{"formula": "rhombohedral lanthanum yttrium oxide (LaYO3)", "sg": "R-3c", "case": "under 2 GPa", "xc": "DFT-LDA", "average volume per atom [Å³/atom]": 14.5}
{"formula": "NaBiHf2O6", "sg": "P4/mmm", "case": "at 20 GPa", "xc": "PET-OMAD-S (machine-learned potential)", "average volume per atom [Å³/atom]": 12.2}
{"formula": "Mn2Fe2PdNi3", "sg": "Pmmm", "case": "-1.5% uniaxial strain along [010]", "xc": "MACE-MPA-0 (machine-learned potential)", "average volume per atom [Å³/atom]": 12.3}
{"formula": "tetragonal MnRuPt3Ni3", "sg": "P4mm", "case": "(001)-plane biaxial strain: +3%", "xc": "SevenNet-0 (machine-learned potential)", "remark": "doubtful: it relaxed to a cell whose proportions differ from the given one's by over 8%", "average volume per atom [Å³/atom]": 13.3}
{"formula": "cubic CsCuMoS4", "sg": "F-43m", "xc": "r²SCAN", "average volume per atom [Å³/atom]": 37.6}
{"formula": "Ti8CN3", "sg": "P2/m", "xc": "GFN1-xTB (tight binding)", "remark": "doubtful: it relaxed to a cell whose proportions differ from the given one's by over 8%", "average volume per atom [Å³/atom]": 12.3}
{"formula": "rhombohedral PtNi", "sg": "R-3m", "xc": "PET-OMat-S (machine-learned potential)", "average volume per atom [Å³/atom]": 13.5}
{"formula": "Sr2ZrSnO6", "sg": "C2/m", "xc": "DFT-LDA", "average volume per atom [Å³/atom]": 13.3}
{"formula": "pyrochlore lutetium titanate", "case": "(001)-plane biaxial strain: -3%", "xc": "GGA-PBEsol", "average volume per atom [Å³/atom]": 10.6}
{"formula": "rhombohedral Li2GeWTe6", "sg": "R3", "xc": "GGA-PBEsol", "average volume per atom [Å³/atom]": 25.7}
{"formula": "monoclinic WZrTe4", "sg": "Cm", "case": "under 3 GPa", "xc": "PBE+D3(BJ)", "average volume per atom [Å³/atom]": 24.6}
{"formula": "C14 NbFe2", "case": "(0001)-plane biaxial strain: -3%", "xc": "SevenNet-0 (machine-learned potential)", "average volume per atom [Å³/atom]": 12.6}
{"formula": "CuO", "sg": "P42/mnm", "measured": "CuO (C2/c): volume = 10.13 Å³/atom (diffraction)", "xc": "PET-MAD-S 1.6 (machine-learned potential)", "average volume per atom [Å³/atom]": 11.8}
{"formula": "Ta2NbCN2", "sg": "Imm2", "xc": "PET-OMat-S (machine-learned potential)", "average volume per atom [Å³/atom]": 11.8}
{"formula": "B4 magnesium oxide", "measured": "MgO (Fm-3m): volume = 9.35 Å³/atom (300 K, diffraction)", "xc": "PW91", "average volume per atom [Å³/atom]": 12.3}
{"formula": "hcp silver", "sg": "P63/mmc", "case": "initial structure: hcp", "measured": "volume = 17.81 Å³/atom (diffraction)", "xc": "EAM (force field)", "average volume per atom [Å³/atom]": 17.2}
{"formula": "cubic strontium titanate", "case": "under 8 GPa", "measured": "SrTiO3 (Pm-3m) at ambient pressure: volume = 11.85 Å³/atom (diffraction)", "xc": "GGA-PBEsol", "average volume per atom [Å³/atom]": 11.3}
{"formula": "cubic SRO", "sg": "Pm-3m", "case": "under 5 GPa", "measured": "SrRuO3 (Pnma) at ambient pressure: volume = 12.08 Å³/atom (diffraction)", "xc": "GGA-PBEsol", "average volume per atom [Å³/atom]": 11.7}
{"formula": "trigonal ordered Ge0.5SiSn0.5C", "sg": "P3m1", "xc": "GGA-PBEsol", "average volume per atom [Å³/atom]": 15.5}
{"formula": "trigonal TaVC", "sg": "P3m1", "xc": "PET-OMat-S (machine-learned potential)", "average volume per atom [Å³/atom]": 12.5}
{"formula": "t-zirconia", "measured": "volume = 11.16 Å³/atom (diffraction)", "xc": "SevenNet-0 (machine-learned potential)", "average volume per atom [Å³/atom]": 11.8}
{"formula": "tetragonal La2ScAlO6", "sg": "P4/mmm", "xc": "r²SCAN", "average volume per atom [Å³/atom]": 12.1}
{"formula": "Hf2Zr3CN4", "sg": "I4mm", "case": "+2% uniaxial strain along [110]", "xc": "GGA-PBE", "average volume per atom [Å³/atom]": 12.3}
{"formula": "A15 V3Al", "xc": "GGA-PBEsol", "average volume per atom [Å³/atom]": 13.4}